Simulation summary

Calculations on CoThN (space group Cmcm) with DFT-r2SCAN yield a formation energy of -0.94 eV/atom.
Calculations on TaCo2Ni (space group Ama2, no. 40) with DFT-r2SCAN yield a formation energy of -0.18 eV/atom.
Calculations on Na3Ag4Te4 (space group P4mm, no. 99) with r2SCAN+rVV10 yield a density of 5.77 g/cm³, an energy above competing phases of 36 meV/atom, a cohesive energy of 2.87 eV/atom and a states at Fermi level of 0.45 per eV per atom.
With r2SCAN+U, we obtain for Pr2NiMnO6 double perovskite a density of 7.06 g/cm³.
Calculations on ScCo3B2 (space group P6/mmm, no. 191) with DFT-r2SCAN yield a volume of 10.1 Å³/atom. Experiment gives it a volume of 10.27 Å³/atom (diffraction).
Calculations on CsMnI3 (space group P6_3/mmc, no. 194) with r2SCAN+U yield a magnetic moment of 0.00 μB/atom.
Calculations on Sr2SeS (space group R-3m, no. 166) with r2SCANh yield a magnetic moment of 0.00 μB/atom.
Calculations on SCl4 (space group P2/c) with r2SCAN+D4 yield a magnetic moment of 0.00 μB/atom.
Calculations on MgTiOsSi (space group F-43m, no. 216) with DFT-PBE yield a magnetic moment of 0.00 μB/atom.
Calculations on Fe3CrO6 (space group R32, no. 155) with r2SCAN+U yield a calculated least direct gap of 1.87 eV.
Calculations on Si5B2Se (space group I-42m) with DFT-PBE yield a formation energy of 0.04 eV/atom.
Calculations on EuMn2P2 (space group P-3m1, no. 164) with DFT-r2SCAN yield a magnetic moment of 0.00 μB/atom.